Computed values

a hybrid's calculation of manganese's light (HSE06 ΔSCF on r2SCAN+U's structure, scaled to measurement) predicts that monoclinic zinc tungstate (ZnWO₄) (P2/c, monoclinic) has an energy of Mn²⁺'s emission of 1.723 eV. HSE06 predicts that tetragonal ordered Mg₀.₆Hg₀.₄Se (I4̄m2, tetragonal) has a theoretical least direct gap of 1.45 eV and a theoretical band gap with spin-orbit coupling of 1.35 eV. r2SCAN+U gives rhombohedral As₃CaMoO₁₂Ti (R3c, rhombohedral) a net magnetic moment of 0.00 μB/atom. HSE06 predicts that triclinic Cu₁₆La₇O₃₂Zn (P1, triclinic) (remark: the magnetic order is undecided) has a net magnetic moment of 0.12 μB/atom. r²SCAN gives the (110) face of orthorhombic CrNi₂S₄ (Imma, orthorhombic) a work function of 5.61 eV. r²SCAN predicts that monoclinic AlMgO₄Sc (P2₁/m, monoclinic) has a net magnetic moment of 0.00 μB/atom. r2SCAN+U predicts that trigonal FeLaO₆Te (P312, trigonal) has a theoretical least direct gap of 2.77 eV and a theoretical band gap with spin-orbit coupling of 2.70 eV. r²SCAN gives orthorhombic C₄ScTi₂V (Cmmm, orthorhombic) a density of 4.84 g/cm³, an energy above competing phases of 49 meV/atom, a cohesive energy of 6.83 eV/atom and a states at Fermi level of 0.15 per eV per atom. r2SCAN+rVV10 predicts that tetragonal ordered Mg₀.₇₅Cd₀.₂₅Te (P4̄m2, tetragonal) has a density of 4.29 g/cm³, an energy above competing phases of 2 meV/atom and a cohesive energy of 3.00 eV/atom. AMSET in r2SCAN with spin-orbit coupling predicts that PtGeSe (Pca21) (temperature: 300, carriers: electrons, doping: 19) has a mobility of electrons at 300 K by AMSET of 866 cm²/(V s) and a Seebeck coefficient with 10¹⁹ electrons per cm³ at 300 K by AMSET of -182 μV/K. a learned potential (on structures that it relaxed and DFT didn't) gives orthorhombic Gd₂HfO₅ (Cmcm, orthorhombic) (ion: Cu, by: interstitial, directions: 1) a migration barrier for interstitial Cu along the easiest path, by a learned potential of 1.309 eV. r²SCAN gives orthorhombic Fe₁₀ScSi₂ (Immm, orthorhombic) a formation energy of -0.19 eV/atom. r²SCAN predicts that the (010) face of orthorhombic C₃NbZr₂ (Pnma, orthorhombic) has an adsorption energy of CO by r2SCAN of -1.089 eV. r2SCAN+rVV10 gives the (102) surface of HgCdTeSe (I212121) a surface energy of 0.34 J/m2. r²SCAN predicts that orthorhombic Nb₁₃Sn₃ (Pmmm, orthorhombic) (no spin) has a volume of 18.6 Å³/atom. r²SCAN predicts that monoclinic O₅Sc₂Sr₂ (C2/m, monoclinic) has an electronic permittivity by r2SCAN of 3.73. HSE06 gives rhombohedral O₁₄Sc₄SnTi₃ (R3̄m, rhombohedral) a theoretical band gap of 4.31 eV. r²SCAN gives the (105) face of orthorhombic S₂Sc₃Si (Immm, orthorhombic) a surface energy of 0.87 J/m2. r²SCAN predicts that the (101̄) face of monoclinic Bi₁₁F₃₆Sn (C2, monoclinic) (remark: perhaps lowered by a distortion) has a surface energy of 0.57 J/m2. HSEsol gives tetragonal IrSb₃₂Sn₁₆Zn₁₅ (P4̄, tetragonal) a net magnetic moment of 0.00 μB/atom. In experiments on CsF (Fm-3m), the volume is 27.11 Å³/atom (diffraction). r²SCAN gives CsCl-type CsF (Pm-3m) a volume of 24.0 Å³/atom. HSE06+D3 predicts that MgZn3Te4 (I-42m) has a volume of 28.6 Å³/atom. r²SCAN gives the (100) face of tetragonal CaCuFSe (P4/nmm, tetragonal) a semilocal ionisation energy of 3.88 eV and a semilocal electron affinity of 2.05 eV. r²SCAN predicts that orthorhombic CuNi₃O₆ (Cmmm, orthorhombic) has an elongation of the equilibrium shape of 1.06.